Calculated properties

According to DFT (r2SCAN), orthorhombic lanthanum indate (300 K) has a wavenumber below which vibrational modes carry 50% of the heat current of 55 cm-1 and a wavenumber below which vibrational modes carry 90% of the heat current of 207 cm-1. At the DFT (r2SCAN) level, Sr₂ZnUO₆ (space group #14) shows a wavenumber ν̃ of the most intense IR line of 537 cm-1, an intensity of the strongest IR band of 1332 km/mol, a summed IR intensity ΣI_IR of 7663 km/mol and a highest polar longitudinal optical phonon frequency of 674 cm-1. According to r2SCAN+rVV10, Ba₅Sb₃F (space group #140) (remark: without LO-TO splitting) has a highest phonon wavenumber at q = 0 (without LO–TO splitting) of 244 cm-1. At the r2SCAN+U and HSE06 level, Ca₂CrO₃(PO₄) (space group #8) shows a highest polar longitudinal optical phonon frequency of 1130 cm-1. According to DFT (r2SCAN), Mg₂PN₃ (space group #36) (remark: signs depend on the cell's orientation) has a second-order nonlinear coefficient d32 of 1.30 pm/V, a second-order nonlinear coefficient d31 of 0.90 pm/V and a second-order nonlinear coefficient d33 of -0.25 pm/V. According to r2SCAN+U, Rb₃MnO₃ (space group #14) (300 K) has a lattice contribution to the thermal conductivity along a within one grain of size 100 nm of 0.85 W/m·K, a b-axis lattice thermal conductivity of a single 100 nm grain of 0.73 W/m·K and a lattice thermal conductivity κL of an individual 100 nm crystallite along the c axis of 1.0 W/m·K. According to r2SCAN+rVV10, C12H12Ag2CoN8 (space group P-421c) has a root-mean-square displacement of Ag along one axis at 298 K of 0.143 Å, a root-mean-square displacement of Co along one axis at 298 K of 0.118 Å, a root-mean-square displacement of C along one axis at 298 K of 0.146 Å, a root-mean-square displacement of N along one axis at 298 K of 0.140 Å and a root-mean-square displacement of H along one axis at 298 K of 0.215 Å. According to r2SCAN+rVV10, tetragonal BiOCl (space group P4/nmm) has a frequency-pressure slope of the highest phonon mode of 1.3 cm-1/GPa, a Grueneisen coefficient of the highest-lying vibrational mode of 0.14, a minimum mode Grüneisen parameter γ_min (ω ≥ 50 cm-1) of 0.14 and a bulk modulus B of 51 GPa. In experiments on BiOCl (P4/nmm), the bulk modulus is 54 GPa (nanostructure, high-pressure X-ray diffraction). At the DFT (r2SCAN) level, Ag2ZnSiSe4 (space group I-4) shows a root-mean-square displacement of Ag along one axis at 298 K of 0.187 Å, a root-mean-square displacement of Zn along one axis at 298 K of 0.135 Å, a root-mean-square displacement of Si along one axis at 298 K of 0.105 Å and a root-mean-square displacement of Se along one axis at 298 K of 0.127 Å. According to r2SCAN + spin-orbit coupling, electrons in the conduction band of Zr₂Pt₂AlSb (space group #122) (remark: The undoped crystal's own electrons and holes change the coefficient by 10 μV/K or more up to 10¹⁸ per cm³ at 900 K, and the second set's often at heavier doping and lower temperature too. Those values hang on the gap, and on giving electrons and holes the same relaxation time. HSE06 gives these bands a gap of 1.33 eV) has a thermopower S with 1e+18 carriers/cm³ at 600 K of -687 uV/K, a thermopower S with 1e+19 carriers/cm³ at 600 K of -489 uV/K, a thermopower S with 1e+20 carriers/cm³ at 600 K of -295 uV/K and a thermopower S with 1e+21 carriers/cm³ at 600 K of -122 uV/K. According to r2SCAN + spin-orbit coupling, electrons in the conduction band of KLi₆TaO₆ (space group #166) has a thermopower S with 1e+18 carriers/cm³ at 900 K of -807 uV/K, a thermopower S with 1e+19 carriers/cm³ at 900 K of -609 uV/K, a thermopower S with 1e+20 carriers/cm³ at 900 K of -410 uV/K and a thermopower S with 1e+21 carriers/cm³ at 900 K of -209 uV/K. At the r2SCAN+rVV10 level, GaAlSe₃ (space group #9) (300 K) shows a wavenumber below which vibrational modes carry 50% of the heat current of 39 cm-1 and a wavenumber below which vibrational modes carry 90% of the heat current of 83 cm-1. At the DFT (r2SCAN) level, B3 beryllium telluride (600 K) shows a cubic force at classical thermal amplitudes (% of harmonic) of 24, a percent of heat-carrying phonon scattering due to four-phonon processes of 26 and a percent of lattice heat conduction due to interband phonon tunneling of 0.00. At the HSE06 + spin-orbit coupling level, hole transport in Mg₃CdTe₄ (space group #215) shows a thermopower S with 1e+18 carriers/cm³ at 300 K of 525 uV/K, a thermopower S with 1e+19 carriers/cm³ at 300 K of 329 uV/K, a thermopower S with 1e+20 carriers/cm³ at 300 K of 149 uV/K and a thermopower S with 1e+21 carriers/cm³ at 300 K of 45 uV/K. According to DFT (r2SCAN), Mg2GaSbN4 (space group Pmn21) has a frequency of the most intense Raman mode of 656 cm-1, a percent area of the most intense Raman band of 25, a scattering efficiency of the strongest Raman-active phonon of 280 ×10⁻⁹ per cm per sr, a total Raman scattering efficiency of 1100 ×10⁻⁹ per cm per sr and an average high-frequency dielectric constant ε∞ of 5.14. At the r2SCAN+rVV10 level, magnesium telluride (MgTe) (space group #136) (remark: without LO-TO splitting) shows a highest phonon wavenumber at q = 0 (without LO–TO splitting) of 279 cm-1. According to DFT (r2SCAN), Ca₂(O₂)F₂ (space group #12) has an average on-site force constant of Ca of 143 N/m, an average on-site force constant of O of 198 N/m and an average on-site force constant of F of 90 N/m. At the DFT (r2SCAN) level, orthorhombic BaSi2 (space group Pnma) (at 300 K) shows a median MFP of heat-carrying phonons of 34 nm, a median group velocity of heat-carrying phonons of 2.2 km/s and a median lifetime of heat-carrying phonons of 15 ps. At the DFT (r2SCAN) level, YNbPt₂Sn₂ (space group #31) shows a largest thickness-shear coupling k² of 0.2 %, a largest effective e31 of a substrate-clamped film of 0.13 C/m2 and a maximum energy harvesting figure of merit of 0.09 GPa. According to r2SCAN+U, Mg₇NiSi₄O₁₆ (space group #2) (300 K) has a phonon thermal conductivity along the a axis of 13 W/m·K, a κL along b of 11 W/m·K and a lattice part of the thermal conductivity along c of 5.8 W/m·K. According to DFT (r2SCAN), Sr2InGaO5 (space group Cmc21) (remark: signs depend on the cell's orientation) has a second-order nonlinear coefficient d32 of -0.75 pm/V, a second-order nonlinear coefficient d31 of -0.48 pm/V and a second-order nonlinear coefficient d33 of 0.31 pm/V. At the DFT (r2SCAN) level, La₆Al₂GeS₁₄ (space group #143) (300 K) shows a phonon thermal conductivity along the a axis of 1.5 W/m·K, a κL along b of 1.5 W/m·K and a lattice part of the thermal conductivity along c of 1.6 W/m·K. At the DFT (r2SCAN) level, quartz-type boron arsenate shows an average on-site force constant of B of 450 N/m, an average on-site force constant of As of 818 N/m and an average on-site force constant of O of 364 N/m. According to HSE06 + spin-orbit coupling, AlB2-type ZrB2 (space group P6/mmm) has an intrinsic Seebeck coefficient at 300 K of -10 uV/K, an intrinsic Seebeck coefficient at 600 K of -20 uV/K and an intrinsic Seebeck coefficient at 900 K of -29 uV/K. At the r2SCAN+rVV10 level, CsErSiS4 (space group P212121) (at 300 K) shows a phonon thermal conductivity along the a axis of 1.0 W/m·K, a κL along b of 1.5 W/m·K and a lattice part of the thermal conductivity along c of 0.51 W/m·K. According to DFT (r2SCAN), MnAlSi (space group #107) (remark: without LO-TO splitting) has a highest phonon wavenumber at q = 0 (without LO–TO splitting) of 512 cm-1. According to HSE06 + spin-orbit coupling, holes in α-GaPO4 (space group P3121) (remark: The holes are so heavy that they may hop rather than move in bands, which the calculation assumes) has a thermopower S with 1e+18 carriers/cm³ at 900 K of 889 uV/K, a thermopower S with 1e+19 carriers/cm³ at 900 K of 691 uV/K, a thermopower S with 1e+20 carriers/cm³ at 900 K of 493 uV/K and a thermopower S with 1e+21 carriers/cm³ at 900 K of 294 uV/K. According to r2SCAN+U and HSE06, ZnFeSi₂O₆ (space group #15) has a highest polar longitudinal optical phonon frequency of 1132 cm-1. According to DFT (r2SCAN), Zr₂ZnN (space group #63) has a resistivity temperature coefficient α at 300 K of 0.39 % per K, an electrical resistivity at 77 K of 11 μΩ·cm, a 8 nm wire resistivity at 300 K along the best of three axes of 55 μΩ·cm, a current-weighted average electron MFP ⟨ℓ⟩ at 300 K of 3.1 nm, a Drude relaxation time at 300 K of 6.5 fs and an electronic thermal conductivity LσT at 300 K (Wiedemann–Franz) of 9.8 W/m·K. At the HSE06 + spin-orbit coupling level, SbAsTe₃ (space group #12) shows a carrier concentration n = p in the undoped material at 300 K of 1.1e+16 cm⁻³, a carrier concentration n = p in the undoped material at 600 K of 1.3e+18 cm⁻³ and a carrier concentration n = p in the undoped material at 900 K of 9.8e+18 cm⁻³. According to DFT (r2SCAN), Y₄N₂Se₂S (space group #12) has an average on-site force constant of Y of 181 N/m, an average on-site force constant of N of 197 N/m, an average on-site force constant of Se of 95 N/m and an average on-site force constant of S of 114 N/m. At the r2SCAN + spin-orbit coupling level, electrons in W7MoSe16 (space group P-6m2) (remark: The undoped crystal's own electrons and holes change the coefficient by 10 μV/K or more up to 10¹⁸ per cm³ at 900 K, and the second set's often at heavier doping and lower temperature too. Those values hang on the gap, and on giving electrons and holes the same relaxation time. r2SCAN usually makes a gap too narrow. HSE06 gives these bands a gap of 1.40 eV) shows a thermopower S with 1e+18 carriers/cm³ at 900 K of -635 uV/K, a thermopower S with 1e+19 carriers/cm³ at 900 K of -527 uV/K, a thermopower S with 1e+20 carriers/cm³ at 900 K of -332 uV/K and a thermopower S with 1e+21 carriers/cm³ at 900 K of -153 uV/K.